Calculated properties

With QSGW, we obtain for titanium orthosilicate (I$\bar{4}$, No. 82) (+3% biaxial strain in the (001) plane) a calculated energy gap of 8.80 eV.
Calculations on In4GaPSb4 (R3m) with r²SCAN yield a formation energy of -0.18 eV atom⁻¹.
With r²SCAN, we obtain for HfAg$_5$ (P4/mmm, No. 123) (+2% biaxial strain in the (001) plane) a cell length a of 3.020 Å, a length of lattice vector c of 11.92 Å, a theoretical density of 10.96 g cm⁻³, an average nearest-neighbor distance ⟨d$_{NN}$⟩ of 2.898 Å, a shortest Ag–neighbor distance in the first coordination shell of 2.872 Å and a relative change in the (001) interplanar spacing of -3.073 %.
With PBEsol, we obtain for thallium cobalt trichloride (P6$_3$/mmc, No. 194) (remark: without LO-TO splitting) a maximum zone-center phonon frequency (no LO-TO splitting) of 275 cm^-1.
With rev-vdW-DF2, we obtain for Ba$_4$BiAsO$_8$ (Cmmm, No. 65) (remark: doubtful: it includes the strain energy of another functional's geometry) a formation energy of -2.37 eV atom⁻¹.
Calculations on AlBN2 (R3m) (+0.75% uniaxial strain along [0001]) with LDA yield a calculated energy gap of 2.86 eV.
Calculations on dititanium carbide (Cmcm, No. 63) (on the lattice of Ti2O) with SCAN yield a density of electronic states g(E) within roughly 0.2 eV on either side of the Fermi level of 0.549 states/eV per atom.
With PET-OMat-S (machine-learned potential), we obtain for Hf$_2$SiGe (Pmn2$_1$, No. 31) a V/N of 17.8 Å3/atom.
With rev-vdW-DF2, we obtain for 1T-HfSe2 (P-3m1) (+0.8% uniaxial strain along [1-100]) a V/N of 25.0 Å3/atom.
With PBEsol, we obtain for In$_2$Ga$_2$PAs$_3$ (P3m1, No. 156) (at 4 GPa) (remark: without LO-TO splitting) a maximum zone-center phonon frequency (no LO-TO splitting) of 340 cm^-1.
With r²SCAN, we obtain for calcium pyrovanadate (P$\bar{1}$, No. 2) (+3% uniaxial strain along [010]) an elastic strain energy of 4.304 meV per atom and a uniaxial stress (tension positive) of 3.460 GPa.
With MACE-MPA-0 (machine-learned potential), we obtain for copper aluminum diselenide (P4$_2$/m, No. 84) (+2.25% biaxial strain in the (001) plane) an elastic strain energy of 1.392 meV per atom and an average in-plane normal stress (+ tensile, − compressive) of 0.322 GPa.
As measured, PdCu (Pm-3m) at ambient pressure has a volume of 13.34 Å³/atom (diffraction). With HSE06, we obtain for beta-PdCu (at 12 GPa) a V/N of 12.6 Å3/atom.
As measured, unstrained Bi2OS2 (P4/nmm) has a = 3.961, c = 13.808 Å (powder XRD). With HSE06+D3, we obtain for Bi$_2$OS$_2$ (P4/nmm, No. 129) (-3% biaxial strain in the (110) plane) a cell length a of 3.890 Å, a length of lattice vector c of 13.55 Å, a theoretical density of 8.073 g cm⁻³, an average nearest-neighbor distance ⟨d$_{NN}$⟩ of 2.454 Å, a shortest S–neighbor distance in the first coordination shell of 2.468 Å and a maximum first-shell bond length around sulfur of 2.823 Å.
With PBEsol+D3, we obtain for Na$_4$H$_2$O$_2$BrCl (Pm, No. 6) a V/N of 15.3 Å3/atom.
With r²SCAN, we obtain for HfCu$_3$S$_4$ (P$\bar{4}$3m, No. 215) (remark: doubtful) a bulk resistivity at room temperature of 141.3 uOhm cm.
With r2SCAN+rVV10, we obtain for CsRbTe (F-43m) a formation energy of -1.20 eV atom⁻¹.
In experiments on Al0.75Ga0.25N (alloy, wurtzite, P63mc), the band gap is 5.25 eV (film, 300 K, deep-UV photoluminescence). With r²SCAN, we obtain for GaAl$_3$N$_4$ (P$\bar{4}$3m, No. 215) (+1.5% biaxial strain in the (001) plane) a calculated direct band gap of 3.815 eV.
With r²SCAN, we obtain for Mo$_4$GaGe (P4/mmm, No. 123) a phonon-limited basal-plane resistivity at 300 K of 56.23 uOhm cm, a phonon resistivity ρ$_{ph}$ parallel to c at T = 300 K of 49.89 uOhm cm, an EPC constant λ of 1.223 and an electron mean free path at 300 K of 2.204 nm.
With r²SCAN, we obtain for barium hexafluorotitanate (R$\bar{3}$m, No. 166) a V/N of 14.3 Å3/atom.
With HSE06+BSE, we obtain for Ca$_3$MgC$_4$N$_8$ (R$\bar{3}$m, No. 166) a binding energy of the lowest zero-momentum exciton of 0.952 eV and a refractive index at 589 nm including excitonic effects of 1.926.
With DSH+SOC, we obtain for Ba$_2$AuO$_2$Cl (R$\bar{3}$m, No. 166) (-1% biaxial strain in the (11-20) plane) a calculated energy gap of 4.93 eV.
With HSE06, we obtain for LaRh$_2$B$_2$N (I4/mmm, No. 139) a V/N of 12.4 Å3/atom.
Calculations on SrCuSi (I41md) with HSE06 yield a calculated energy gap of 0.00 eV.
With AM05, we obtain for CrB-type niobium monoboride (Cmcm, No. 63) a density of electronic states g(E) within roughly 0.2 eV on either side of the Fermi level of 0.235 states/eV per atom and a mean magnitude of the group velocity on the Fermi surface of 6.048 10⁵ m/s.
With HSE06, we obtain for RbPbTlBr$_6$ (P312, No. 149) a calculated direct band gap of 2.475 eV.
Calculations on vanadium diboride (R$\bar{3}$m, No. 166) with r²SCAN (remark: without LO-TO splitting) yield a maximum zone-center phonon frequency (no LO-TO splitting) of 989 cm^-1.
Calculations on L12 titanium trialuminide (+1% uniaxial strain along [110], other dimensions held) with r²SCAN yield an average nearest-neighbor distance ⟨d$_{NN}$⟩ of 2.797 Å, a shortest Ti–neighbor distance in the first coordination shell of 2.797 Å and a maximum first-shell bond length around titanium of 2.825 Å.
Calculations on Cr$_2$Rh (Fd$\bar{3}$m, No. 227) with HSE06 yield a calculated energy gap of 0.00 eV.
With PET-OMAD-S+D3(BJ) (machine-learned potential), we obtain for Lu$_4$Te$_3$SeS$_3$ (C2, No. 5) a lowest zone-center optical phonon frequency (negative if imaginary) of -35.02 cm^-1.
With r2SCAN+rVV10, we obtain for LaNi2Ga (P63/mmc) a V/N of 18.0 Å3/atom.
Calculations on CaHgIn$_2$F$_{10}$ (P$\bar{1}$, No. 2) with HSE06 yield a calculated direct band gap of 4.611 eV.